Computed values

Zn₃W₄ (Cm) by r2SCAN -> volume 15.2 Å³ per atom
LiScVO4 (Cmcm) by r2SCAN -> volume 11.2 Å³ per atom
HfSc₂MnSe₆ (P-3m1) by r2SCAN+rVV10 -> volume 23.6 Å³ per atom
PdCoSrP₂ (C2/m) by r2SCAN -> volume 16.8 Å³ per atom
FeMnF₆ (C2/c) by r2SCAN+U -> volume 12.6 Å³ per atom
H₃O₁₅Ru₃S₂ (R3m) by r2SCAN+rVV10 -> volume 11.0 Å³ per atom
MoNi₆O₉ (R-3) by r2SCAN+U -> volume 10.0 Å³ per atom
GaCo₂BiO₅ (P-1) by r2SCAN+U+rVV10 -> volume 11.9 Å³ per atom
Zn4PF5 (P2), no spin by r2SCAN+rVV10 -> volume 13.0 Å³ per atom
Ta2O5 (I41/amd) by r2SCAN+U+rVV10 -> volume 13.7 Å³ per atom; vs expt.: Ta2O5 (Pmmm): volume 12.73 Å³/atom (diffraction)
Fe₂MnB₄ (Immm) by r2SCAN -> volume 7.9 Å³ per atom
AgCu₂P₂ (P-1) by r2SCAN+rVV10 -> volume 15.6 Å³ per atom
ZrHf₂FeN₅ (C2/m) by r2SCAN -> volume 12.2 Å³ per atom
HfAuNaO₃ (C2/m) by r2SCAN -> volume 13.8 Å³ per atom
HfInZnN₃ (P6₃mc) by r2SCAN -> volume 13.2 Å³ per atom
Li10Rh2H7 (P-3m1) by r2SCAN -> volume 9.4 Å³ per atom
NiAs-type SnAu by r2SCAN -> volume 23.0 Å³ per atom; vs expt.: volume 22.35 Å³/atom (diffraction)
Sr₂LiBrO₆ (Fm-3m) by r2SCAN -> volume 11.6 Å³ per atom
BePtIr₄Sc₂B₂ (P4/mbm) by r2SCAN -> volume 12.8 Å³ per atom
half-Heusler ZrNiSn (F-43m) by r2SCAN -> volume 19.1 Å³ per atom; vs expt.: volume 19.04 Å³/atom (diffraction)
Rh₂SrSe₄ (Pmmn) by r2SCAN -> volume 24.2 Å³ per atom
PtIr₂RuW (P2₁/m) by r2SCAN -> volume 14.5 Å³ per atom
MnLiTe₂ (P-3m1) by r2SCAN -> volume 24.0 Å³ per atom
Nb₃Hf₅ (Pmmn) by r2SCAN -> volume 20.8 Å³ per atom